First-principles data

- L12 Pd₃Ag, -1.5% isotropic strain within the (001) plane: DFT (PBEsol) atomic volume 14.9 Å³ per atom
- Cu₃O (copper oxide) in P6₃22, #182: DFT (r2SCAN) atomic volume 11.2 Å³ per atom
- Cs₄AuCuAs₂ (cesium gold copper arsenide) in C2/m, #12, uniaxial strain ε = +0.75% along [100]: DFT (r2SCAN) atomic volume 35.9 Å³ per atom
- CuNiP (copper nickel phosphide) in F-43m, #216: OFR2 atomic volume 12.4 Å³ per atom
- La₂Ni₂Zn intermetallic in Immm, #71: DFT (r2SCAN) atomic volume 20.3 Å³ per atom
- FeB in Cmcm: MACE-MPA-0 (machine-learned potential) atomic volume 7.8 Å³ per atom [expt.: FeB (Pnma): volume = 8.23 Å³/atom (300 K, diffraction)]
- TiMoRu₃Ni₃ intermetallic in P4mm, #99: PET-OMat-S (machine-learned potential) atomic volume 13.1 Å³ per atom
- TiCr2 in Fd-3m, +3% biaxial strain in the (001) plane: DFT (LDA) atomic volume 12.9 Å³ per atom [expt.: unstrained TiCr2 (P63/mmc): volume = 14.05 Å³/atom (diffraction)]
- W₂Mo₂Si₇Ge in I4mm, #107, P = 4.5 GPa: optB88-vdW atomic volume 13.8 Å³ per atom
- CaLa₂TiO₆ (calcium lanthanum titanium oxide) in R-3, #148: DFT (r2SCAN) atomic volume 13.6 Å³ per atom
- Mo₄Cu₃Pt intermetallic in Cmm2, #35: PET-OMat-S (machine-learned potential) atomic volume 14.3 Å³ per atom
- Al₃NPAs in P3m1, #156, P = 4 GPa: WC atomic volume 16.9 Å³ per atom
- B3 zinc monoxide, uniaxial strain ε = -0.8% along [110]: r2SCAN+rVV10 atomic volume 11.7 Å³ per atom [expt.: unstrained ZnO (P63mc): volume = 11.90 Å³/atom (298 K, diffraction)]
- Gd₆TeO₁₂ in R-3, #148: DFT (r2SCAN) atomic volume 14.2 Å³ per atom
- SnGe2SSeTe in Cm: MACE-MPA-0 (machine-learned potential) atomic volume 26.7 Å³ per atom
- kesterite copper zinc tin selenide: DFT (r2SCAN) atomic volume 23.1 Å³ per atom [expt.: Cu2ZnSnSe4 (I-42m): volume = 22.93 Å³/atom (diffraction)]